DFT results

At the DFT-HSE06 level, Mg4Nb2O9 (space group P-3c1, trigonal) shows a calculated smallest valence-to-conduction band separation at the same k-point of 5.38 eV and a density of 4.41 g/cm3.
At the DD-r²SCANH with spin-orbit coupling level, Cs2CaH4 (space group I4/mmm, tetragonal) shows an excess of the smallest direct bandgap over the fundamental bandgap at the DD-r2SCANH level of 0.03 eV.
According to DD-r²SCANH with spin-orbit coupling, lanthanum tantalum oxynitride (space group Cc, monoclinic) has a calculated bandgap of 2.25 eV. Experimentally, LaTaON2 (monoclinic perovskite, C2/m) has a band gap of 1.95 eV (powder, UV-vis diffuse reflectance).
According to PBEsol, at 300 K with vibrations, Na2Mo3As3 (space group P-6m2, hexagonal) has a PBEsol volume at 300 K including vibrational effects of 21.20 Å^3/atom.
At the isotropic Eliashberg theory in PBEsol level, TiSi (space group Cmcm) shows a superconducting critical temperature Tc from the isotropic Eliashberg equations of 0.0 K.
At the DFT-r2SCAN level, Ti2CH (space group R-3m) shows an atomic volume of 10.2 Å^3/atom.
According to DD-r²SCANH with spin-orbit coupling, LiSr4B3N6 (space group Im-3m, cubic) has an excess of the smallest direct bandgap over the fundamental bandgap at the DD-r2SCANH level of 1.01 eV.
According to DFT-r2SCAN, VFeCo (space group I4mm, tetragonal) has a calculated bandgap of 0.00 eV.
According to DFT-HSE06, BaCaSi (space group Pnma, orthorhombic) has a calculated bandgap of 0.66 eV.
According to DFT-r2SCAN, LiScZn2Si2 (space group P-3m1, trigonal) has a net magnetization of 0.00 μB per atom.
According to DFT-HSE06, Si2H2S (space group Cmcm) has a calculated smallest valence-to-conduction band separation at the same k-point of 1.96 eV.
According to DFT-HSE06, Au2SO4 (space group C222) has a calculated bandgap of 2.10 eV.
According to phonons alone in PBEsol, at 300 K, LaYBr2 (space group P-3m1, trigonal) has an electron mean free path λ (300 K) of 13.5 nm.
At the r²SCAN+rVV10 level, Li2CaHg (space group Fm-3m, cubic) shows a bandwidth of hyperbolic dispersion of 0.00 eV, a metric chroma (C*) of 18, a CIE L* of 78, an a* of 0.00, a CIE b* of 18 and a lowest of the three principal plasma energies of 4.82 eV.
According to DFT-HSE06, GeSeS (space group I212121, orthorhombic) has a calculated smallest valence-to-conduction band separation at the same k-point of 3.05 eV and a density of 3.81 g/cm3. In experiments on GeSeS (α), the density is 4 g/cm³.
According to isotropic Eliashberg theory in PBEsol, ordered Ta0.5Nb0.5 (space group Cmmm, orthorhombic) has a superconducting critical temperature Tc from the isotropic Eliashberg equations of 10.9 K.
At the DFT-r2SCAN level, CsRuIrAs2 (space group I-4m2, tetragonal) shows an electron-phonon resistivity at 300 K along the direction of highest conductivity of 17.19 μΩ·cm, a maximum-to-minimum directional resistivity ratio of 60.94, an electrical resistivity due to phonon scattering at 77 K, calculated with Ziman's formula and the r2SCAN functional of 4.41 μΩ·cm, a temperature coefficient of the phonon-limited resistivity at 300 K in r2SCAN of 0.36 % per K, a Drude momentum relaxation time at T = 300 K calculated with r²SCAN of 26.6 fs and a plasma energy ħω_p (r2SCAN) of 2.68 eV.
According to DFT-r2SCAN, Li2OsSi (space group R-3m, rhombohedral) has a formation energy from the elements of -0.26 eV/atom.
At the phonons alone in PBEsol, at 300 K level, Ti2W4Tc (space group I4/mmm, tetragonal) shows an electron mean free path λ (300 K) of 12.2 nm.
According to DFT-r2SCAN, lithium metatitanate (space group Cmc21, orthorhombic) (temperature: 300) has a r2SCAN-BTE phonon thermal conductivity at 300 K, maximised over all directions of 15.99 W m⁻¹ K⁻¹, a lowest directional κL at 300 K (r2SCAN, phonon BTE) of 9.60 W m⁻¹ K⁻¹, a r2SCAN Boltzmann-transport lattice thermal conductivity anisotropy (highest/lowest direction) at 300 K of 1.67, an average lattice thermal conductivity κL at 300 K without isotope scattering (Boltzmann transport equation, r2SCAN) of 12.39 W m⁻¹ K⁻¹, an average phonon linewidth-to-frequency ratio at 300 K from the Boltzmann transport equation with r2SCAN of 1.5 % and a coherence fraction κC/(κP + κC) at 300 K from r2SCAN BTE calculations of 3 %.
According to an independent-particle absorption spectrum (r²SCAN, shifted to HSE06's gap), thortveitite-type Ca2As2O7 (space group C2/m) has an absorption onset (α = 1 μm⁻¹) of 5.79 eV, a high-frequency dielectric constant ε∞ in the independent-particle approximation of 2.83, a Vd of 54.1, a variation of the optical absorption onset with polarisation of 0.70 eV and a calculated blueshift of the optical absorption onset from the electronic band gap of 0.09 eV.
At the a learned potential, quasi-harmonic to first order, on a structure that the potential relaxed and DFT didn't level, BaPd4Sb12 (space group Im-3, cubic) shows a coefficient of linear thermal expansion parallel to c at 300 K (machine learning force field) of 10.0 ppm/K.
According to r²SCAN+rVV10, Na2Ba2Pt (space group P63/mmc, hexagonal) (nonmagnetic calculation) has a formation energy from the elements of -0.28 eV/atom.
According to DFT-PBEsol, ThHg3 (space group P63/mmc, hexagonal) has a density of 14.45 g/cm3 and a DOS at the Fermi level of 0.53 per eV per atom. Measurements on ThHg3 (Ni3Sn type, P63/mmc) find a density of 14.39 g/cm³ (calculated from X-ray lattice parameters).
According to r²SCAN+rVV10, Tl4SnTe3 (space group I4/mcm, tetragonal) has an atomic volume of 31.9 Å^3/atom. Experiment gives it a volume of 31.84 Å³/atom (diffraction).
According to r²SCAN+rVV10, RbTa(PO4)2 (space group C2/m) has a calculated smallest valence-to-conduction band separation at the same k-point of 4.05 eV.
According to DFT-r2SCAN, Hf3NbPb2C2 (space group P3m1) has a formation energy from the elements of -0.62 eV/atom.
According to r²SCAN+rVV10, RaSrSb (space group P4/nmm) has a largest local moment of 0.20 μ_B, a magnetization of 0.00 T, an abs((N_↑ − N_↓)/(N_↑ + N_↓)) at EF of 0.0 % and an energy gain of the FM state over the most stable alternative spin configuration of -10 meV per magnetic atom.
According to r²SCAN, of the electrons alone, at long wavelengths, lithium metaborate (space group C2, monoclinic) has an index of refraction (n) of 1.652 and a n_max − n_min of 0.024.
At the DFT-r2SCAN level, LuSF (space group Pnma, orthorhombic) shows an atomic volume of 15.9 Å^3/atom. When LuSF (R-3m) is measured, the volume is 18.72 Å³/atom (diffraction).
At the DFT-r2SCAN level, Mg2Al2Se5 (space group P-3m1, trigonal) shows a calculated EP at the smallest direct gap of 0.88 eV and a calculated blueshift of the optical absorption onset from the electronic band gap of 0.97 eV.
According to DFT-r2SCAN, PbGe3Te4 (space group R3m, rhombohedral) has a lightest principal electron mass of 0.19 m0, a largest principal value of the conduction-band effective mass tensor of 0.33 m0, a conduction-band density of states effective mass of 0.41 m0, an energy of the next band above the CBM at the same k-point, relative to the CBM of 0.00 eV, a minimum energy separation to the next conduction band for states near the CBM of 0.00 eV and an effective hole mass mh* along the direction of smallest mass of 0.28 m0.